When monoclinic Ir3AgCu4Al8 (Cm, monoclinic) (-0.5% biaxial strain parallel to (100)) is calculated with PBE, the density of states within about 0.4 eV of the Fermi level is 0.307 states/eV per atom, the energy relative to the unstrained cell is 0.604 meV/atom and the mean in-plane stress, positive in tension is -1.205 GPa. We ran SevenNet-l3i5 (machine-learned potential) on BaMoSb2 (I4/mmm) and found that its volume is 31.2 Å³ per atom. When orthorhombic MgPb2S2Se (Imm2, orthorhombic) (-4.5% biaxial strain parallel to (001)) is calculated with PBEsol, the energy relative to the unstrained cell is 37.22 meV/atom and the mean in-plane stress, positive in tension is -5.775 GPa. When Sn5Si3 (P-43m) is calculated with PBEsol, the lowest optical phonon at the zone centre (negative if imaginary) is 48.76 cm⁻¹. When chalcopyrite MgSiN2 (I-42d) (+1% uniaxial strain along [001]) is calculated with PBEsol, the electron effective mass is 0.42 electron masses. When orthorhombic AlB3N4 (Pmm2, orthorhombic) (P = 8 GPa) is calculated with PBE+D3(BJ), the volume is 8.6 Å³ per atom. When rhombohedral NaF2H (R-3m, rhombohedral) is calculated with PBE (remark: without LO-TO splitting), the highest zone-center phonon is 1706 cm⁻¹. Experiment gives it a highest zone-centre phonon of 1500 cm⁻¹ (A2u, HF2 asymmetric stretch, broad band, vibrational and neutron spectroscopy). We ran PBEsol+D3(BJ) on monoclinic Au2AsPO8 (C2, monoclinic) and found that its electron effective mass is 2.95 electron masses. We ran LDA on rhombohedral Y2Se3 (R-3m, rhombohedral) and found that its volume is 26.5 Å³ per atom. When monoclinic ordered Hf0.25Zr0.75N (C2/m, monoclinic) is calculated with vdW-DF-cx, the density of states within about 0.4 eV of the Fermi level is 0.308 states/eV per atom. When rhombohedral CdCr3O7 (R-3, rhombohedral) is calculated with PBE+U, the volume is 12.7 Å³ per atom. We ran LDA on orthorhombic ordered Sn0.125Si0.375Ge0.5 (Amm2, orthorhombic) and found that its volume is 22.7 Å³ per atom. We ran PET-OMat-S (machine-learned potential) on tetragonal AgIn (P4/mmm, tetragonal) (remark: without LO-TO splitting) and found that its highest zone-center phonon is 118 cm⁻¹. We ran rSCAN on trigonal WZrSe4 (P3m1, trigonal) and found that its density of states within about 0.2 eV of the Fermi level is 0.315 states/eV per atom. When a 2D sheet of GeBiSbTe4 (ε_biax = +3% in plane) is calculated with PBE (remark: doubtful), the ionization energy is 4.80 eV. When ScInAl2N4 (P2/m) is calculated with mBJ (remark: doubtful), the hole mass (harmonic mean over directions) is 0.628 m_e. We ran PBEsol on hexagonal AlInO3 (P63/mmc, hexagonal) and found that its hole mass (harmonic mean over directions) is 1.427 m_e. We ran r2SCAN on Ir2GaSb (P-6m2) and found that its density of states within about 0.2 eV of the Fermi level is 0.374 states/eV per atom and its mean Fermi velocity is 7.792 10⁵ m/s. We ran r2SCAN on orthorhombic Mn2CoNi (Pmmm, orthorhombic) (P = 12 GPa) and found that its magnetic moment is 0.31 μB per atom. When NiAs-type MoN is calculated with PBE, the volume is 10.1 Å³ per atom. Measurements on MoN (P63mc) find a volume of 10.01 Å³/atom (diffraction). We ran HSE06@PBE on orthorhombic PbGeO2 (Cmc21, orthorhombic) and found that its theoretical band gap is 2.31 eV. We ran PBE on B2 NiGa (Pm-3m, cubic) and found that its volume is 12.4 Å³ per atom. Experimentally, NiGa (Pm-3m) has a volume of 12.02 Å³/atom (diffraction). We ran PBEsol on a 2D sheet of PdTaVS6 (remark: doubtful: it includes the strain energy of another functional's geometry) and found that its formation energy is -0.67 eV per atom. We ran PBEsol on Li2Si2O5 (Ccc2) and found that its lattice constant a is 5.833 Å, its lattice constant b is 14.69 Å, its lattice constant c is 4.793 Å, its density is 2.427 g/cm³, its mean distance to the nearest neighbour is 1.687 Å and its shortest distance from Si to its first shell of neighbours is 1.591 Å. Experiment gives it a = 5.82, b = 14.625, c = 4.781 Å (powder, transmission XRD in a capillary, on the paper's own axes) and a density of 2.454 g/cm³ (orthorhombic). We ran B3PW91 on trigonal ordered Cs0.5Rb0.5I (P-3m1, trigonal) (at the lattice parameters of CsRbBr2) and found that its theoretical band gap is 5.81 eV. We ran PET-OMAD-S (machine-learned potential) on tetragonal MoCoNiSi6 (I4mm, tetragonal) (-1.5% biaxial strain parallel to (001)) and found that its energy relative to the unstrained cell is 4.736 meV/atom and its mean in-plane stress, positive in tension is -3.727 GPa. When a 2D sheet of CdPb3O4 (ε_biax = +0.8% in plane) is calculated with rev-vdW-DF2 (remark: doubtful), the ionization energy is 4.30 eV. When monoclinic Na3BiCr2O6 (C2/m, monoclinic) is calculated with PBE+U, the volume is 12.4 Å³ per atom. When RbNaMgF4 (P4/mmm) is calculated with SevenNet-0 (machine-learned potential), the formation energy is -2.87 eV per atom. When hexagonal Ba3Sr3Mn2N6 (P-6, hexagonal) is calculated with PBEsol, the volume is 20.6 Å³ per atom. We ran PBE on monoclinic Se (C2/m, monoclinic) (remark: doubtful) and found that its density of states within about 0.2 eV of the Fermi level is 0.171 states/eV per atom. We ran PET-MAD-S 1.6 (machine-learned potential) on monoclinic PdSeS (P21/c, monoclinic) (remark: doubtful: it includes the strain energy of another functional's geometry) and found that its formation energy is -0.33 eV per atom.